First-principles data

As1 Ga1 In1 N1 (#6), uniaxial [010] strain of -0.5% | PET-OMat-S (machine-learned potential) | mean atomic volume 19 Å^3/atom
Hf1 O4 Sn1 (#115) | LAK (remark: doubtful: it includes the strain energy of another functional's geometry) | E_f -2.9 eV per atom
As2 Br2 Mn1 V1 (#6) | r2SCAN meta-GGA (remark: doubtful) | N(E) within ~0.2 eV of EF 0.282 states/eV per atom | spin polarization near the Fermi level 49.00 %
Ac4 Ge2 Hg1 Li1 (#166), uniaxial [0001] strain of +3% | r2SCAN meta-GGA | calculated band gap 0.0 eV
Ag4 P1 Sb1 Sr1 (#160), -3% equibiaxial strain in (0001) | GGA-PBEsol | unit-cell parameter a 4.413 Å | lattice parameter c 25.07 Å | crystal density 7.915 g cm⁻³ | average nearest-neighbor distance ⟨dNN⟩ 2.703 Å | shortest Sr–neighbor distance in the first coordination shell 3.125 Å | d_max from Sr to its first coordination shell 3.956 Å
ordered Zr0.5Ti0.5O2 (#65), -1.6% equibiaxial strain in (100) | GGA-PBE | mean atomic volume 12 Å^3/atom
Al4 Ga1 N6 Sc1 (#8) | GGA-PBE | me* 0.32 m_e
Mo1 Sb2 (#58), +1.6% equibiaxial strain in (001) | GGA-PBEsol | d_max from Sb to its first coordination shell 3.016 Å | strain perpendicular to the (001) plane -4.778 %
AgCrSe2 (R3m), -3% biaxial strain in the (11-20) plane | GGA-PBE | unit-cell parameter a 3.700 Å | lattice parameter c 20.45 Å | crystal density 6.342 g cm⁻³ | average nearest-neighbor distance ⟨dNN⟩ 2.506 Å | shortest Cr–neighbor distance in the first coordination shell 2.491 Å | d_max from Cr to its first coordination shell 2.584 Å; vs observed: unstrained AgCrSe2 (hexagonal delafossite-type, polar R3m): a = 3.682, c = 21.233 Å (300 K, hexagonal setting, powder X-ray diffraction)
As1 Ga1 In2 P2 (#156) | PBEsol+D3(BJ) (remark: doubtful: it includes the strain energy of another functional's geometry) | E_f -0.2 eV per atom
CuAu-ordered In0.5Ga0.5P | GGA-PBEsol | hole eff. mass (directional harmonic avg.) 0.161 m_e
C1 Ge1 Sn1 V1 (#25), at the lattice parameters of GeSiCSn | GGA-PBE | average nearest-neighbor distance ⟨dNN⟩ 2.130 Å | ⟨d⟩ from the V site to its 2 NNs 1.891 Å
Al4 Co1 Cu3 (#156) | PET-OMat-S (machine-learned potential) | mean atomic volume 14 Å^3/atom
Pb1 Pt2 Si1 (#26) | PET-MAD-S 1.6 (machine-learned potential) | G_VRH 31.82 GPa | VRH-averaged elastic modulus E 87.54 GPa
Ga4 La1 Pt4 Y1 (#99), +2% equibiaxial strain in (001) | r2SCAN meta-GGA (remark: doubtful) | N(EF) 0.608 states/eV per atom | energy difference ΔE with respect to the unstrained lattice 2.028 meV/atom
WMoGeSi3 (Amm2), +3% uniaxial strain along [100], other dimensions held | GGA-PBEsol (remark: doubtful) | N(E) within ~0.2 eV of EF 0.113 states/eV per atom